Simulation summary

| Crystal | Symmetry | Case | Method | Remark | Result | measured |
|---|---|---|---|---|---|---|
| γ-GaSe | - | Ga-site Sc (site 2 of 2), substitution level 1/14 | M08-HX | - | theoretical width of the largest electronic gap close to EF 3.700 eV; theoretical occupied-unoccupied gap 3.700 eV | undoped GaSe (R3m): band gap 2.0 eV |
| monoclinic MgWO₄ | - | W-site Rh, substitution level 1/8 | HSE06 | doubtful: two programs disagree under PBEsol | substitution energy 8.56 eV | - |
| Rh₂CoAl₄ | P4/mmm | neutral Al-on-Co antisite, 28-atom simulation cell, with respect to the elemental phases | r2SCAN+rVV10 | doubtful: it includes the strain energy of another functional's geometry | ΔEf 0.86 eV | - |
| hexagonal LaCl₃ | - | - | r²SCAN | - | compression modulus 36 GPa | bulk modulus 30.1 GPa |
| Ni₃Pb₂S₂ | R3̄m | neutral S vacancy, 28-atom simulation cell, with respect to the elemental phases | LDA | - | ΔEf 2.90 eV | - |
| SrLa2Ag | P4mm | - | r²SCAN | - | unit-cell parameter a 3.851 Å; length of lattice vector c 9.463 Å; mass density 5.599 g/cm^3; average nearest-neighbor distance ⟨dNN⟩ 3.391 Å; minimum nearest-neighbour distance 3.249 Å | - |
| CaAl₂Se₄ (100) | I422 | film thickness 7.4 Å | HSE06 | - | average nearest-neighbor distance ⟨dNN⟩ 2.486 Å; film thickness measured between the outermost atomic centers 6.511 Å; minimum nearest-neighbour distance 2.378 Å | - |
| LaCr2P2 | I4/mmm | - | PET-OMat-S (machine-learned potential) | - | formation energy from the elements -0.83 eV per atom | - |
| Zr₅NiSb₃ | P6₃/mcm | Ni-site Au, substitution level 1/4 | r²SCAN | - | substitution energy -0.29 eV | - |
| Ca₂CdSb₂ (100) | Pnma | film thickness 10.7 Å | AM05 | doubtful: it includes the strain energy of another functional's geometry | surface energy γ 0.46 J/m² | - |
| Sr₃Ga₂As₄ | C2/c | neutral Ga self-interstitial, 36 atoms per supercell | r²SCAN | - | maximum atomic displacement in the host lattice 0.199 Å | - |
| ordered Ca₂NCl₀.₅I₀.₅ (112̄0) | R3̄m | film thickness 5.5 Å | HSE06 | - | theoretical direct band gap 1.319 eV | - |